Simulation summary

Calculations on the (010) surface of MgCdS2 in Pna21 (4.1 Å film) with EV93 yield an IP of 6.1 eV.
Calculations on ZrSe in Cmcm with optB86b-vdW yield an enthalpy of formation of -1.4 eV atom⁻¹.
Calculations on Zr3Mn2Zn in P4/mmm with r2SCAN yield a N(E) within ~0.2 eV of E_F of 0.798 states/eV per atom.
With r2SCAN+SOC, we obtain for Se substituting for P (site 4 of 4) in In2Ga3P4Sb in Cm (1 in 12) a substitution energy of 0.4 eV.
With r2SCAN, we obtain for a neutral Al antisite on the Au site (AlAu) in Au4Al in I4/m (gold-rich, 25 atoms/cell) (remark: doubtful: it includes the strain energy of another functional's geometry) a formation energy E_f of 0.6 eV.
Calculations on a neutral As vacancy (site 7 of 8) in In7AlAs8 in R3m (48-atom cell) with r2SCAN+D3(BJ)-ATM (remark: doubtful) yield a total magnetic moment per cell of 0.999 μB.
With r2SCAN, we obtain for a Hf dopant on a Nb site (HfNb) (15-fold site) in Nb5AlSn2 in C2/c (site fraction 1/20) (remark: doubtful: the cells may differ in a second way, such as a distortion that only some of them made, so their differences needn't come from the stated change) a lattice parameter along the a axis of 11.92 angstrom, a b lattice parameter of 10.71 angstrom and a c-axis length of 5.197 angstrom.
Calculations on Al substituting for Si (next to 6 Fe, 1 Ir and 6 Si) in Fe3IrSi4 in R3 (1 in 16) with BEEF-vdW yield a N(E) within ~0.4 eV of E_F of 0.697 states/eV per atom, a near-E_F spin polarization of -32.08 %, a total magnetic moment per cell of 12.29 μB and a largest local spin magnetic moment μ_spin of 1.274 μB.
With PBEsol+DMFT, we obtain for a neutral Zn antisite on the vanadium site (Zn_{V}) in VMn2Zn in P4/mmm (32-atom supercell) a largest persistent d-electron local moment in the paramagnet of 2.581 μB and a maximum equal-time d-shell moment of 3.048 μB.
Calculations on the (100) facet of ordered Mg0.5Zn0.5O in P-4m2 (film thickness 8.1 Å) with HSE06 yield a calculated smallest direct gap of 3.594 eV. In the lab, Mg0.5Zn0.5O (alloy, P63mc) shows a band gap of 4.5 eV (film).
With PBEsol, we obtain for the (010) facet of BaWN3 in C2/m (film thickness 3.9 Å) an electron affinity (EA) of 2.2 eV.
Calculations on LaYAu2Ge2 in Imm2 with r2SCAN yield a N(E) within ~0.4 eV of E_F of 0.404 states/eV per atom.
With SevenNet-0 (machine-learned potential), we obtain for a neutral Ni vacancy (VNi) (site 4 of 4) in Ni9In2Sb in P4/mmm (48-atom supercell, elemental reference states) a formation energy E_f of 0.5 eV.
Calculations on Rb2OsO2F4 in C2/m with LDA (remark: doubtful: it includes the strain energy of another functional's geometry) yield an enthalpy of formation of -2.2 eV atom⁻¹.
Calculations on N substituting for O in BaCuO2 in P4/mmm (1 in 16) with HSE06 yield a substitution energy of 5.0 eV.
With optB88-vdW, we obtain for the (010) surface of Tl2PdClBr3 in Amm2 (20.2 Å film) (remark: doubtful: it includes the strain energy of another functional's geometry) an E_surf of 0.3 J/m2.
Calculations on YNpSb2 in P4/mmm with PBEsol yield a volumetric mass density of 8.284 g cm⁻³, an average distance from each atom to its closest neighbor of 3.050 angstrom, a mean interatomic distance between neptunium and its 6 nearest neighbouring atoms of 3.056 angstrom and a mean interatomic distance between yttrium and its 6 nearest neighbouring atoms of 3.056 angstrom.
Calculations on the (010) facet of In4AlP2As3 in Cm (film thickness 4.2 Å) with PBEsol yield an electron affinity (EA) of 3.7 eV.
With r2SCAN+D3(BJ), we obtain for a neutral Zn vacancy (9-fold site) in MgScZn3 in P21/m (40-atom cell, from the pure elements) (remark: doubtful: it includes the strain energy of another functional's geometry) a formation energy E_f of 1.3 eV.
With r2SCAN, we obtain for a Ni dopant on an Ag site (NiAg) in AuAg2In in I4/mmm (site fraction 1/18) a substitution energy of 0.5 eV.
With HSE06, we obtain for the (100) facet of CsAsF4 (cesium tetrafluoroarsenate(III)) in C2 (film thickness 11.4 Å) a calculated smallest direct gap of 6.333 eV.
Calculations on an ultrathin sheet of CuB2C8N8 (copper(II) tetracyanoborate) in C2/m (thickness of 2 layers) with rVV10 yield a largest local spin magnetic moment μ_spin of 0.699 μB.
Calculations on a neutral Cd vacancy (VCd) in Cd3Zn4Se7 in R3 (42-atom supercell) with r2SCAN yield a mean radial shift ⟨Δr⟩ of the defect's first neighbours (negative if inward) of -0.205 angstrom and a largest host-atom relaxation distance of 0.276 angstrom.
With rev-vdW-DF2, we obtain for the (110) facet of AuCu in Pm-3m (film thickness 6.5 Å) (remark: doubtful) a N(E) within ~0.2 eV of E_F of 0.312 states/eV per atom.
Calculations on Pt4Ag2Se3S3 in P3m1 with PET-OMat-S+D3(BJ) (machine-learned potential) yield a V/N of 19 Å³/atom.
With rev-vdW-DF2, we obtain for the (010) facet of Mg5VRh6 in Cmmm (film thickness 6.5 Å) a N(E) within ~0.2 eV of E_F of 0.613 states/eV per atom.
With r2SCAN+rVV10, we obtain for a Ru dopant on a Fe site (Ru_{Fe}) in V2MoFe in Fm-3m (site fraction 1/8) a N(E) within ~0.4 eV of E_F of 0.566 states/eV per atom.
With r2SCAN, we obtain for RbZnI3 in C2/m a direction-averaged hole mass m_h (harmonic mean) of 0.930 m₀.
Calculations on a neutral Nb antisite on the Ga site (NbGa) in Nb2Co2GaBi in I-42d (24-atom supercell) with PBEsol (remark: doubtful: the moment doesn't fit the electron count, so bands are partly filled on this k-mesh) yield a total magnetic moment per cell of 1.333 μB and a largest local spin magnetic moment μ_spin of 0.314 μB.
With SevenNet-l3i5 (machine-learned potential), we obtain for CsY2TlSe4 in P-6m2 an elastic modulus C44 of 15.31 GPa, a ν (Hill average) of 0.291, a polycrystalline longitudinal elastic wave velocity v_l of 3.280 km s⁻¹, a transverse wave speed c_T in a polycrystalline solid of 1.781 km s⁻¹ and an elastic Debye temperature θ_D of 187.5 K.
Calculations on the (101) surface of Ag4SnSb in P4/mmm (13.6 Å film) with HSE06 (remark: doubtful: it includes the strain energy of another functional's geometry) yield an E_surf of 0.6 J/m2.
Calculations on MgHgZn2Te4 in I-42m with LDA (remark: doubtful: it includes the strain energy of another functional's geometry) yield an enthalpy of formation of -0.4 eV atom⁻¹.